- IrCo6 in R-3m: SevenNet-l3i5 (machine-learned potential) Voigt–Reuss–Hill shear modulus 89.28 GPa, E_Hill 234.2 GPa, elastic stiffness constant C11 413.4 GPa, elastic stiffness constant C12 191.4 GPa, elastic stiffness constant C13 87.31 GPa, elastic stiffness constant C33 341.5 GPa
- La2Cu2Au3 in No. 12, under 2 GPa pressure: r²SCAN theoretical VBM–CBM gap 0.0 eV
- Fr2PtH4 in No. 139: HSE CBM effective mass 0.53 m_e
- Mo2S2SeTe in No. 156, biaxially strained by -2% in the (0001) plane: GW (G₀W₀@PBE) theoretical lowest direct band-gap energy E_dir 1.683 eV
- LaCoNiGa5 in No. 12: HSE12 theoretical VBM–CBM gap 0.0 eV
- Cs2PbZn2S4 in No. 12, biaxially strained by -0.8% in the (001) plane: LDA orientationally averaged effective hole mass (harmonic average) 1.139 m_e
- Ru5Rh3 in No. 229, lattice fixed to that of Ru5Co3: r²SCAN (remark: doubtful) magnetization M 0.8 μ_B/atom
- MnTiF6 in No. 225, (111) in-plane biaxial strain of -1.5%, no out-of-plane cell relaxation: HSE magnetization M 0.6 μ_B/atom
- Cd5S2Se2Te in No. 1: r²SCAN enthalpy of formation -0.6 eV atom⁻¹
- C20H10N2 in No. 2, under 6 GPa pressure: LDA V/N 8 A^3/atom; vs experiment: C20H10N2 (P-1) at ambient pressure: volume 10.24 Å³/atom (100 K, diffraction)
- AgNCO in R3m: LDA CBM effective mass 0.66 m_e
- PNO2F6 in C2/m, at 1 GPa: optPBE-vdW theoretical lowest direct band-gap energy E_dir 3.261 eV
- Sr2Hf2ZrO8 in C2/m, on the lattice of Ba2Hf2ZrO8: r²SCAN CBM effective mass 1.34 m_e
- CdSc2SnO6 in R3, +1% uniaxial strain along [0001], other dimensions held: r2SCANh theoretical VBM–CBM gap 4.0 eV
- α-KrF2 in I4/mmm, at 1 GPa: r2SCAN+D3(BJ) (remark: doubtful) orientationally averaged effective hole mass (harmonic average) 2.883 m_e
- Sc2SnSb in No. 63: GGA-PBEsol softest optical mode frequency at q = 0 (negative if unstable) 37.24 1/cm